First-principles data

tetragonal strontium scandium silicide SrScSi<sub>4</sub> in No. 119 was studied in r2SCAN, where its volume equals 20.1 Å³/atom.
Within PET-OMat-S (machine-learned potential), In2GaAlAs2P2 in Cm (2 + 2 superlattice) is found to have a volume of 25.0 Å³/atom.
Sn₄TeSSe₂ in P4/mmm, no. 123 (m/n superlattice, m = 3, n = 3) was studied in PBE (remark: doubtful: differences from other cells or methods may come from unequal k-meshes, smearings or other settings), where its volume equals 28.4 Å³/atom.
orthorhombic TaNbCN in No. 28 (2 + 2 superlattice) was studied in PBE, where its volume equals 11.0 Å³/atom.
Within PBEsol, hexagonal tantalum tungsten nitride TaWN<sub>2</sub> in No. 187 is found to have a volume of 10.4 Å³/atom.
In experiments on TiO2 (P42/mnm), the volume is 10.41 Å³/atom (diffraction). rutile TiO2 in P42/mnm was studied in PBE, where its volume equals 10.7 Å³/atom.
NiPtAg2Cu4 in P4/mmm (1 + 1 superlattice) was studied in SevenNet-0 (machine-learned potential), where its volume equals 13.7 Å³/atom.
tetragonal Ta-Ti-Co-Al compound TaTiCo<sub>4</sub>Al<sub>2</sub> in No. 123 (1 + 1 superlattice) was studied in PBE, where its volume equals 12.6 Å³/atom.